Simulation summary

crystal & symmetry & case & method & remark & result & expt. \\
\hline
CoPt$_7$ & Fm$\bar{3}$m & - & MS0 & doubtful: the cell isn't fully relaxed & DOS within ~0.2 eV of E$_F$ 1.366 states/eV per atom; spin polarization around the Fermi energy -33.91 %; largest atomic spin magnetic moment 2.308 μ_B & - \\
Ga$_3$NAs$_2$ & Imm2 & - & WC & - & DOS within ~0.2 eV of E$_F$ 0.037 states/eV per atom & - \\
gamma-glycine (C$_2$H$_5$NO$_2$) & - & P = 1 GPa & r2SCAN+D4 & - & calculated energy gap 5.5 eV & C2H5NO2 (P31) at ambient pressure: optical gap = 4.86 eV (UV-vis transmission) \\
AgFeO2 & P63/mmc & spins 90° spiral & WC & - & magnetization M 0.0 μB per atom & - \\
CdSiAs$_2$ (cadmium silicon diarsenide) & Ama2 & - & DFT (PBEsol) & - & V/N 24 Å³/atom & - \\
C$_{20}$H$_{18}$ & C2 & P = 3 GPa & PBE0 & - & calculated minimum vertical band gap 4.717 eV & - \\
W2Ir3Co3 & P-6m2 & - & LDA (VWN) & - & magnetization M 0.1 μB per atom & - \\
CoMnF$_6$ & R$\bar{3}$ & - & CHGNet 0.3.0 (machine-learned potential) & - & elastic stiffness constant C$_{44}$ 37.21 GPa; Poisson's ratio from the Hill-averaged bulk and shear moduli 0.220; longitudinal wave velocity of the polycrystalline aggregate 4.088 km/s; transverse sound velocity v$_t$ of the polycrystalline aggregate 2.449 km/s; Debye temperature derived from elastic moduli 346.9 K & - \\